Simulation summary

HSE06 gives Mg5Ir6Si (Immm) a theoretical bandgap energy of 0.00 eV.
r²SCAN gives La2VN3 (Immm) a modulus of the vanadium nuclear quadrupole coupling e²Qq/h of 14.9 MHz and a position of the highest-frequency peak in the vanadium NQR spectrum of 3.19 MHz.
r²SCAN predicts that ScTaRu2 (Pmma) has a modulus of the tantalum nuclear quadrupole coupling e²Qq/h of 490 MHz and a position of the highest-frequency peak in the tantalum NQR spectrum of 104 MHz.
r²SCAN gives Sr2Au6ZnSi (R-3m) an imaginary part of the interband dielectric function at 0.5 eV of 57, an imaginary part of the interband dielectric function at 0.75 eV of 33, an imaginary part of the interband dielectric function at 1 eV of 30, an imaginary part of the interband dielectric function at 1.25 eV of 26, an imaginary part of the interband dielectric function at 1.5 eV of 17 and an imaginary part of the interband dielectric function at 2 eV of 14.
r2SCAN+rVV10 gives CeAm2P3 (Immm) an E_form of -1.50 eV atom⁻¹.
r²SCAN gives Pd7GeP2 (I4/mmm) an unscreened plasma energy of the conduction electrons of 3.90 eV, a smallest principal Drude plasma energy ħω_p of 2.72 eV, a lowest bulk plasmon energy of 16.97 eV, a plasmonic figure of merit −ε′/ε″ at 633 nm of 0.29, a solar absorptance of an opaque sample of 40 % and a daylight transmission at 10 nm thickness of 25 %.
r2SCAN+rVV10 predicts that Sb2Te2Se (Pnma) has a mean Bader effective charge Q_B of Sb of 0.70 e, a mean Bader effective charge Q_B of Te of -0.38 e and a mean Bader effective charge Q_B of Se of -0.64 e.
r²SCAN gives YAg2Al3 (P6/mmm) a N(E_F) of 0.24 per eV per atom.
HSE06 gives PrP5O14 (P2_1/c) (remark: 4f levels left out) a theoretical lowest direct bandgap of 7.53 eV.
r2SCAN+U predicts that Li2MnWO6 (R3) has a magnetic moment per atom of 0.00 μ_B/atom.
r²SCAN gives La2Cu2Al (C2/c) a nearest-neighbour Cu–Cu distance of 2.59 Å, a minimum Cu–Al interatomic distance of 2.67 Å and a minimum La–Cu interatomic distance of 3.01 Å.
r²SCAN predicts that ordered Mg0.5Zn0.5Zr (P4mm) has a reflectivity (450 nm) of 55 %, a reflectivity (550 nm) of 56 %, a reflectivity (633 nm) of 58 % and a reflectivity (650 nm) of 58 %.
r2SCAN shifted to the HSE06 gap predicts that α-Na3PO4 (P-421c) has a lowest photon energy with direct absorption coefficient α_dir ≥ 1 μm⁻¹ of 7.10 eV, a theoretical offset of the absorption onset above the band gap of 0.92 eV, a lowest photon energy with direct absorption coefficient α_dir ≥ 10 μm⁻¹ of 7.75 eV, an α_dir(589 nm) of 0.00 per μm and an ideal solar conversion efficiency of a 0.5 micron thick PV cell without phonon-assisted absorption of 0.0 %.
r2SCAN+rVV10 gives Tl2Tm2PaS6 (C2/m) an electron effective mass for density of states calculations of 1.5 m₀, an effective density of states in the conduction band at 300 K of 4.7e+19 cm⁻³, an energy difference from the first conduction band to the next with the same spin of 0.11 eV, an energy of the opposite-spin conduction band minimum above the CBM of 0.13 eV, an effective mass of holes of 49 m₀ and a m*_DOS,h of 12 m₀.
r²SCAN gives BaTa4O6 (P4/mmm) a color coordinate L* of 68, a CIELAB a* of -2, a color parameter b* of 0.00 and a chroma C* of 2.
r²SCAN gives La5In3 (I4/mcm) a μ_0M_s of 0.047 T and a spin polarisation at the Fermi level of 26 %.
r²SCAN gives La2AuZn16 (R3m) an electron occupation of the 5d subshell per lanthanum atom of 3.3, an occupied La 5d band centre relative to E_F of -2.08 eV, an electron occupation of the 4f subshell per lanthanum atom of 0.2, an occupied La 4f band centre relative to E_F of -1.61 eV, an electron occupation of the 5d subshell per gold atom of 9.7 and an occupied Au 5d band centre relative to E_F of -5.03 eV.
r²SCAN gives SrCaBiF2 (I4mm) an average QTAIM atomic volume of Sr of 18.2 Å3, an average QTAIM atomic volume of Ca of 13.4 Å3, an average QTAIM atomic volume of Bi of 49.9 Å3 and an average QTAIM atomic volume of F of 14.2 Å3.
r2SCAN+U gives K2TlNiF6 (R-3) a magnetic moment per atom of 0.00 μ_B/atom.
r2SCAN+rVV10 gives Ba2InGa2Sb4 (C2/m) a V_zz at the Ba nucleus of -1.68 ×10²¹ V/m², a quadrupole asymmetry parameter for barium of 0.68, a modulus of the barium nuclear quadrupole coupling e²Qq/h of 9.58 MHz, a position of the highest-frequency peak in the barium NQR spectrum of 5.15 MHz, a V_zz at the In nucleus of 3.58 ×10²¹ V/m² and a quadrupole asymmetry parameter for indium of 0.10.
r2SCAN+U predicts that Cs2LiFe3F12 (R-3m) has a Curie–Weiss temperature of -257 K.
Measurements on CdAs2 (I4122) find a formation enthalpy of -23.4 kJ/mol (emf of a molten-salt cell). r2SCAN+rVV10 gives CdAs2 (P21/c) an E_form of -0.11 eV atom⁻¹.
r²SCAN gives Rb2CmF6 (P-62m) a mean Bader effective charge Q_B of Rb of 0.91 e, an average QTAIM charge on Cm of 2.67 e and a mean Bader effective charge Q_B of F of -0.75 e.
r2SCAN+rVV10 predicts that C19H14N2 (P-1) has a ratio of bulk modulus to shear modulus of 3.07, a compressional wave velocity of 3.64 km/s, a v_t of 1.74 km/s, a mean sound velocity v_m of 1.95 km/s, a Debye temperature θ_D of 274 K and a minimum lattice contribution to the thermal conductivity of 0.88 W m-1 K-1.
r²SCAN gives Ta3W (P2/m) an elastic stiffness C46 of -4.6 GPa.
r2SCAN+rVV10 predicts that CsP7 (Pbcm) has an average QTAIM atomic volume of Cs of 37.7 Å3 and an average QTAIM atomic volume of P of 24.4 Å3.
r²SCAN gives RbAcPtO3 (C2/m) an energy above the ground-state hull of 26 meV per atom, a cohesive energy of 5.19 eV atom⁻¹, a mass density of 8.55 g/cm^3 and a formation energy per atom including spin-orbit coupling of -2.104 eV atom⁻¹.
r²SCAN gives Fe2Rh4InAl (P4/mmm) an electron occupation of the 5p subshell per indium atom of 2.3, an occupied In 5p band centre relative to E_F of -4.01 eV, an electron occupation of the 3p subshell per aluminum atom of 2.2 and an occupied Al 3p band centre relative to E_F of -4.16 eV.
r2SCAN+U+rVV10 predicts that CoPdBr4 (C2/c) has an electron effective mass at 6° from the a axis of 0.68 m₀, an electron effective mass along the b axis of 2.3 m₀ and an effective electron mass at 6° to the ab-plane normal of 5.0 m₀.
r²SCAN gives Ti4CrPd3 (P4/mmm) a wavelength of the reflectance dip of 480 nm and a reflectivity at the bottom of the spectral dip of 47 %.
r2SCAN+U gives CoSO4 (cobalt(II) sulfate) (I-4) an effective mass of electrons of 22.00 m₀.
r2SCAN+rVV10 predicts that Fr2KScCl6 (Fm-3m) has an effective mass of electrons of 3.50 m₀.